r2SCAN meta-GGA run on Al5NiTaW (space group Pmm2) finished: bulk modulus B_0 = 160 GPa
r2SCAN meta-GGA run on orpiment (As2S3) (space group P21/c) finished: calculated E_g = 2.12 eV; vs expt.: band gap 2.6 eV (monoclinic)
BLYP run on Cu6Sn2BiSb (space group P-6m2) (remark: doubtful: it includes the strain energy of another functional's geometry) finished: ΔE_f = 0.36 eV per atom
r²SCAN+D3(BJ) run on Mo3PtS7Te (space group Pm), uniaxial strain ∥ [100]: +2.4% (remark: doubtful: the average over energy may be far from the value at the Fermi level itself, and can even change the other way) finished: electronic density of states near the Fermi level (within about 0.4 eV) = 0.150 states/eV per atom
r2SCAN meta-GGA run on Ti5ZnCd2 (space group I4/mmm) finished: electronic density of states near the Fermi level (within about 0.2 eV) = 1.013 states/eV per atom
PBEsol+DMFT run on ordered Hf0.5Ti0.5As0.5Sb0.5 (space group P63mc) finished: long-time d-shell moment in the paramagnet (maximum over sites) = 0.283 Bohr magnetons, largest unscreened (instantaneous) d-shell local moment = 1.661 Bohr magnetons, quasiparticle mass enhancement = 1.212
BEEF-vdW run on Mo8V (space group I4/mmm), under biaxial strain of +2.4% in the (001) plane, other dimensions fixed finished: electronic density of states near the Fermi level (within about 0.2 eV) = 0.604 states/eV per atom, strain energy = 30.71 meV/atom, avg. in-plane stress (+ = tension) = 12.53 GPa
DFT (PBEsol) run on gamma-nickel(II) orthosilicate, at 10 GPa finished: hole effective mass (harmonic mean over directions) = 1.448 mₑ, largest on-site spin moment = 1.545 Bohr magnetons; vs expt.: Ni2SiO4 (Pnma): ordered moment 2.08 μB (for Ni, the larger of two sites' moments, at 2 K, by neutron diffraction, on a powder)
HSE06 hybrid DFT run on Pt2PbSn (space group Fdd2) finished: ΔE_f = -0.54 eV per atom
GLLB-SC run on Ba3SSe2 (space group Immm), shear strain of +3% between the [001] and [100] directions finished: hole effective mass (harmonic mean over directions) = 0.615 mₑ
DFT-LDA run on FeNi2B (space group Pnma), +0.5% biaxial strain in the (001) plane finished: electronic density of states near the Fermi level (within about 0.4 eV) = 0.812 states/eV per atom, spin polarization near E_F = -47.97 %, largest on-site spin moment = 2.227 Bohr magnetons
DFT (PBEsol) run on NaScSn2O6 (space group R3) finished: lowest zone-center optical phonon frequency (negative if imaginary) = 152.7 cm-1, average high-frequency dielectric constant = 4.415, orientationally averaged refractive index in the long-wavelength limit = 2.101, optical birefringence (extraordinary minus ordinary) = -0.035